DFT results

PBEsol gives Nb₃B₄ (#71) (ε_biax = -2.4% in the (100) plane) a computed band gap Eg of 0.00 eV. Measurements on unstrained Nb3B4 (Immm) find a band gap of 0 eV (metallic, no gap).

r2SCAN+rVV10 predicts that AgYGaSn (#47) has an atomic volume of 21.1 A^3/atom.

r2SCAN predicts that L10 NiFe (#123) (+1.5% uniaxial deformation along [100]) has an atomic volume of 11.2 A^3/atom. Experimentally, unstrained NiFe (P4/mmm) has a volume of 11.49 Å³/atom (diffraction).

HSE06+BSE gives LiSc2NbO6 (R3) (+3% biaxial strain in the (0001) plane) a binding energy of the lowest zero-momentum exciton of 1.086 eV, a spectral position of the lowest-energy bright exciton of 4.534 eV and a n(589 nm) with excitonic effects of 2.200.

LDA gives CdZn₃Hg₂S₅Se (#8) (ε_biax = +2.4% in the (001) plane) an elastic strain energy of 9.305 meV per atom and an average of the two in-plane principal stresses (tension taken as positive) of 2.809 GPa.

HSE06 gives FeCo4Mn (P3m1) a heat of formation of 0.02 eV per atom.

PBEsol predicts that MgZnTiSnO₆ (#146) has an atomic volume of 10.8 A^3/atom.

PBEsol predicts that K2AgCuTe2 (P-6m2) has a heat of formation of -0.56 eV per atom.